First-principles data

According to DFT-HSE06, Ca6Y2O in Fm-3m has a mean atomic volume of 33.9 Å³ per atom.

At the DFT-r2SCAN level, niobium monoarsenide (NbAs) in Pnma, No. 62 (remark: doubtful: two programs disagree under PBEsol) shows an optical constant k at λ = 589 nm of 2.601.

According to PBEsol+DMFT, CaMoMnP2 in I-4m2, No. 119 has a largest long-lived d-shell local moment in the paramagnetic state of 2.255 Bohr magnetons and a highest instantaneous on-site magnetic moment of the d electrons of 2.743 Bohr magnetons.

According to r²SCAN+D3(BJ), Sb4Se3 in R-3m, No. 166 (biaxial ε_∥ = -1.5%, (0001) plane) has an energy relative to the unstrained structure of 3.114 meV per atom and a half-trace of the in-plane stress tensor (compression negative) of -1.178 GPa.

According to PET-OMAD-S (machine-learned potential), Al2B2N3As in R3m has a lowest ω_opt(Γ) (< 0 if imaginary) of 117.2 cm⁻¹.

According to EAM (force field), fluorite-type platinum dialuminide (uniaxially strained by +2% along [111]) has a mean atomic volume of 16.9 Å³ per atom. Measurements on unstrained PtAl2 (Fm-3m) find a volume of 17.20 Å³/atom (diffraction).

According to r²SCAN+rVV10, Hf2Sn3S4Se6 in P3m1, No. 156 (biaxial ε_∥ = -1.5%, (0001) plane) has a conduction-band effective mass of 0.48 m_0.

At the mBJ level, CaPdO3 in P63/mmc, No. 194 (under 8 GPa) shows a conduction-band effective mass of 1.14 m_0.

According to DFT-r2SCAN, ScAuAg in I4mm, No. 107 has a mean atomic volume of 18.4 Å³ per atom.

At the GFN1-xTB (tight binding) level, germanium (Ge) in P43212, No. 96 (biaxial ε_∥ = +1%, (001) plane) shows a computed direct gap E_g,dir of 0.496 eV.

According to PET-OMat-S (machine-learned potential), TiAg6Al in Pmm2, No. 25 has a bulk modulus B_0 of 97 GPa.

At the PBEsol+U level, AuVF6 in R-3, No. 148 (uniaxially strained by +2% along [0001]) shows a computed direct gap E_g,dir of 0.934 eV.

At the optB88-vdW level, Ta6WSi in Pm-3 shows an electronic density of states near the Fermi level (within about 0.2 eV) of 0.797 states/eV per atom.

According to r²SCAN+D3(BJ), MgCu2ZnO4 in Pmm2, No. 25 has a ΔE_f of -1.46 eV per atom.

According to GFN1-xTB (tight binding), NbW2S3Se3 in P3m1, No. 156 (remark: doubtful: it relaxed to a cell whose proportions differ from the given one's by over 8%) has a mean atomic volume of 17.5 Å³ per atom.

At the PET-MAD-S 1.6 (machine-learned potential) level, MgAl2GeN4 in I-42m shows an elastic stiffness constant C44 of 174.6 GPa, a Hill-averaged Poisson ratio of 0.241, a v_L (polycrystal) of 9.312 km/s, a v_t (polycrystal) of 5.442 km/s and an elastic Debye temperature θ_D of 806.4 K.

At the PET-MAD-S 1.6 (machine-learned potential) level, Mg2Hg3Te5 in I-4m2, No. 119 shows a ΔE_f of -0.56 eV per atom.

According to DFT-r2SCAN, CuInSTe in R3m, No. 160 has a unit cell dimension a of 4.209 Å, a c of 20.29 Å, a density of 5.411 g/cm^3 and a nearest-neighbor distance averaged over all atoms of 2.445 Å.

At the DFT-r2SCAN level, InSnBi in Pnma, No. 62 (biaxial ε_∥ = +1.5%, (010) plane) shows a longest center-to-vertex distance in the Bi coordination polyhedron of 3.969 Å.

According to HSE06+BSE, InScGe2O7 in C2/m, No. 12 has a reflectance (589 nm) of 9.820 % and an optical constant n at 589 nm of 1.913.

At the r²SCAN-L level, Nb3Ag in Pm-3n shows a mean atomic volume of 18.0 Å³ per atom.

According to DFT-HSE06, Zr5Ni2Pt in P-4m2, No. 115 has a computed band gap of 0.00 eV.

According to mTASK, Ta3ReS6Se2 in Imm2 (+3% biaxial strain in the (010) plane, other dimensions held) has an electronic density of states near the Fermi level (within about 0.4 eV) of 0.353 states/eV per atom.

According to DFT-r2SCAN, GeSi2O6 in C222, No. 21 (biaxial ε_∥ = -0.8%, (001) plane) has a mean atomic volume of 14.4 Å³ per atom.

According to MACE-MPA-0 (machine-learned potential), BaCaPH in P63mc, No. 186 has a lowest ω_opt(Γ) (< 0 if imaginary) of 57.87 cm⁻¹.

According to EAM (force field), Ta7Mo in P4/mmm, No. 123 has a mean atomic volume of 17.6 Å³ per atom.

At the r²SCANh level, ilmenite nickel titanium trioxide in R-3, No. 148 (under 8 GPa) shows a max. atomic spin moment m_s of 1.685 Bohr magnetons. As measured, NiTiO3 (R-3) at ambient pressure has an ordered moment of 2.25 μB (powder, for Ni, neutron diffraction).

At the DFT-r2SCAN level, Hg2Cd2S2TeSe in P4/mmm shows a density of 7.945 g/cm^3, a nearest-neighbor distance averaged over all atoms of 2.808 Å, a unit cell dimension a of 5.777 Å, a c of 5.616 Å and an average nearest-neighbor distance at the 6-coordinate Hg site of 2.862 Å.

According to DFT-PBEsol, MgCd4O5 in I4/m, No. 87 (+2% uniaxial deformation along [100], cell otherwise fixed) (remark: doubtful: two programs disagree under PBEsol) has an energy relative to the unstrained structure of 2.848 meV per atom.

At the DFT-PBEsol level, silver gallate (AgGaO2) in Pna21, No. 33 (sheared by +3.6% between the [001] and [010] axes) shows a computed band gap of 0.21 eV. As measured, unstrained AgGaO2 (Pna21) has a band gap of 2.2 eV (powder).

According to DFT-PBEsol, Fe2PtCo2Ni2 in C2/m, No. 12 has a net magnetization of 1.47 μB/atom.

At the rVV10 level, C8H6S2 in P21/c, No. 14 shows a bulk modulus B_0 of 13 GPa.